Simulation summary

We ran r²SCAN+rVV10 on Cs2Ta(O2)F5 [P1] and found that its E$_{form}$ is -3.00 eV per atom.
When CsSi [P-43n] is calculated with r²SCAN+rVV10, the V/N is 38.0 A^3/atom. When it is measured, the volume is 38.53 Å³/atom (293 K, diffraction).
When Si2TeO7 [P-31c] is calculated with r²SCAN+U, the V/N is 13.7 A^3/atom.
We ran r²SCAN+rVV10 on the (111) surface of Cs2InGaF6 [Fm-3m] and found that its surface energy γ is 0.25 J/m².